2H-carborundum (space group No. 186), biaxially strained by -1.5% in the (11-20) plane; Tersoff (force field); strain energy 8.443 meV/atom; direction-averaged in-plane stress σip (positive for tension) -9.179 GPa
ZnPb5Se6 (space group No. 12); r²SCAN; mean bond length between the Zn site and its 6 nearest neighbours 2.778 Å
TiNi2Al (space group No. 123); LDA (remark: doubtful: it includes the strain energy of another functional's geometry); ΔEf -0.53 eV/atom
beta-plumbic oxide (space group No. 136); r²SCAN; lowest zone-center optical phonon frequency (negative if imaginary) 45.54 cm-1
Ba2Cu2O3 (space group No. 12); r²SCAN; ΔEf -1.84 eV/atom
BaSrTeBr2 (space group No. 10); r²SCAN+D3(BJ); ΔEf -2.39 eV/atom
Al5PAsSb3 (space group Imm2); N12 (remark: doubtful: it includes the strain energy of another functional's geometry); ΔEf -0.12 eV/atom
InSnSb (space group P3m1), +1.5% uniaxial strain along [0001]; r²SCAN (remark: without LO-TO splitting); ω_max(Γ) 127 cm-1
CaIr2O6 (space group P-31m); r²SCAN; magnetic moment per atom 0.44 μ_B/atom
Fr2CuAgO4 (space group No. 38), +3% axial strain along [100] at fixed cross-section; r²SCAN; lowest zone-center optical phonon frequency (negative if imaginary) 40.20 cm-1
CuAl (space group No. 51); SOGGA; volume per atom 12.9 Å3/atom; vs experimental value: CuAl (C2/m): volume 14.03 Å³/atom (diffraction)
BaCaBiH (space group P-6m2); r²SCAN-L; volume per atom 29.2 Å3/atom
PbGe3 (space group No. 166); r²SCAN; ΔEf 0.16 eV/atom
RbRhO2 (space group R-3m); LDA (remark: doubtful: it includes the strain energy of another functional's geometry); ΔEf -1.27 eV/atom
Zr6Nb (space group R-3); r²SCAN; lowest zone-center optical phonon frequency (negative if imaginary) 33.80 cm-1
Tl2HfBr6 (thallium hafnium bromide) (space group No. 12); GAM; volume per atom 36.4 Å3/atom